compound, symmetry, system, theory, remark, result, observed
Cs2CuNiAs2 (cesium copper nickel arsenide), P1, -, r2SCAN meta-GGA, -, energy of mixing from CsCuAs and CsNiAs in the C2/m structure 6.777 meV/atom, -
ordered Ta0.5Nb0.5C, I41/amd, -, PBEsol+DMFT, -, largest lasting moment of a d shell in the paramagnet 0.031 μB; largest instantaneous moment of a d shell 1.651 μB; mass enhancement of the quasiparticles 1.034, -
Na2TlNbO4 (sodium thallium niobium oxide), I-42m, "neutral vacancy on the oxygen sublattice (V_O), periodic cell with 32 atoms", DFT (PBEsol), -, onset of strong absorption (10 per μm) 1.565 eV; reflectance at 589 nm 12.65 %; refractive index at 589 nm 1.972; extinction coefficient at 589 nm 0.444; refractive index at 193 nm 2.018; extinction coefficient at 193 nm 1.254, -
Sr4GaSi3 (strontium gallium silicide), Pmm2, "aluminum on the gallium site (Al_Ga), sublattice concentration 1/4", HSE06 hybrid DFT, -, substitution energy 0.39 eV, -
ilmenite FeTiO3, R-3, -, SevenNet-l3i5 (machine-learned potential), -, volume 10.9 Å³ per atom, volume 10.53 Å³/atom (diffraction)
Sc-Rh-Pd compound Sc4RhPd3, P4/mmm, -, r2SCAN meta-GGA, -, lattice constant a 3.245 Å; lattice constant c 13.32 Å; density 7.126 g/cm³; mean distance to the nearest neighbour 2.829 Å; shortest distance between two atoms 2.803 Å, -
MoAs (molybdenum monoarsenide), P-6m2, "(11-20) surface, 6.6-Å-thick slab", HSE06 hybrid DFT, -, density of states within about 0.2 eV of the Fermi level 0.515 states/eV per atom, -
Zr-Ti-Sn compound ZrTiSn, P-62m, "(10-10) surface, 19.3-Å-thick slab", DFT (PBEsol), -, work function 3.86 eV, -
Fe-Co-Ni compound FeCoNi3, I4mm, "(110) surface, 6.9-Å-thick slab", r2SCAN+rVV10, -, net moment 1.42 μB per atom, -
HfTi2C2, R-3m, "(11-20) surface, 7.9 Å film", r2SCAN meta-GGA, -, mean distance to the nearest neighbour 2.069 Å; distance between the film's outermost nuclei 6.204 Å; shortest distance between two atoms 1.969 Å, -
Ba3Si2As4(001), C2/c, 9.7-Å-thick slab, HISS+SOC, -, ionization potential 4.23 eV, -
NdH2O2Cl, P21/m, -, DFT (PBEsol), -, shortest distance between two atoms 0.980 Å, -
LaCo2BP, I4mm, "K substituting for La, 1 in 5", HSE06 hybrid DFT, doubtful: it includes the strain energy of another functional's geometry, substitution energy 2.88 eV, -
full-Heusler MnCo2Ge, -, "tin on the cobalt site (Sn_Co), sublattice concentration 1/16", r2SCAN+rVV10, -, density of states within about 0.4 eV of the Fermi level 0.316 states/eV per atom; spin polarisation near the Fermi level 38.39 %; net spin moment of the cell 44.67 μB; largest spin moment on one atom 3.439 μB, -
SrBe2N2, I4/mcm, "(100) surface, 8.4 Å film", HSE12, doubtful: it includes the strain energy of another functional's geometry, surface energy 2.24 J/m², -
Ti5V3C4 (titanium vanadium carbide), Cm, "neutral vacancy on the vanadium sublattice (v_V) (site 2 of 3), periodic cell with 36 atoms", MS-B86bl, -, density of states within about 0.4 eV of the Fermi level 0.738 states/eV per atom, -
V-Mo-Fe compound V5MoFe4, P4/mmm, "(110) surface, 6.2-Å-thick slab", DFT (PBEsol), -, work function 4.70 eV, -
Rb2In2As2O, C2/m, -, DFT-LDA, -, mean electron mass 0.12 electron masses, -
Mn-Co-Fe-Ni compound MnCo3Fe6Ni6, I4mm, -, HSE06 hybrid DFT, -, net moment 2.02 μB per atom, -
BaCuSF, -, "(100) film, about 8 Å thick, with Cl for the outermost F", N12-SX, -, computed band gap 2.64 eV, -
Sc-Nb-Rh compound ScNb2Rh9, P4/mmm, "neutral interstitial nitrogen (N_i), 48-atom cell, μ_i = μ_i(pure element)", DFT (PBEsol), -, defect formation energy -0.26 eV, -
Ba2TiS3Se(010), Immm, 12.2-Å-thick slab, DFT (PBEsol), -, ionization potential 4.46 eV, -
Ba2AuO2Br, R-3m, "neutral gold on the bromine site (Au_Br), 24-atom cell, μ_i = μ_i(pure element)", SCAN, doubtful: it includes the strain energy of another functional's geometry, defect formation energy 3.44 eV, -
BaMg2AuSi (barium magnesium gold silicide), I4mm, "(100) surface, 9.1-Å-thick slab", r2SCAN meta-GGA, -, mean distance to the nearest neighbour 2.773 Å; distance between the film's outermost nuclei 6.883 Å; shortest distance between two atoms 2.472 Å, -
EuC2, I4/mmm, -, HSE06 hybrid DFT, -, computed band gap 0.00 eV, -
MgZn5S4Se2, Cm, "Cu substituting for Zn (site 4 of 5), 1 in 10", HSE06 hybrid DFT, -, computed widest gap near the Fermi level 2.531 eV; computed gap between filled and empty levels 0.000 eV, -
Ag-Cu compound Ag5Cu3, Cm, "neutral vacancy on the silver sublattice (V_Ag) (site 2 of 4), periodic cell with 32 atoms", AM05, -, density of states within about 0.4 eV of the Fermi level 0.285 states/eV per atom, -
Sn4S3SeTe4, P3m1, "neutral vacancy on the tellurium sublattice (V_Te) (site 1 of 4), periodic cell with 36 atoms", r2SCAN+D3(BJ), "doubtful: the cells may differ in a second way, such as a distortion that only some of them made, so their differences needn't come from the stated change", density of states within about 0.4 eV of the Fermi level 0.214 states/eV per atom, -
Mn-Pt compound MnPt5, C2/m, -, BLYP, not the ground state, net moment 0.71 μB per atom, -
ZrZn3, P63/mmc, -, DFT (PBEsol), -, density of states within about 0.4 eV of the Fermi level 0.395 states/eV per atom, -
Lu-Au-In compound LuAuIn, P31m, -, r2SCAN meta-GGA, -, density of states within about 0.4 eV of the Fermi level 0.296 states/eV per atom, -
Au-Ag-Cu-In compound AuAgCuIn, P3m1, "(11-20) surface, 4.5-Å-thick slab", r2SCAN+SOC, doubtful, density of states within about 0.2 eV of the Fermi level 0.368 states/eV per atom, -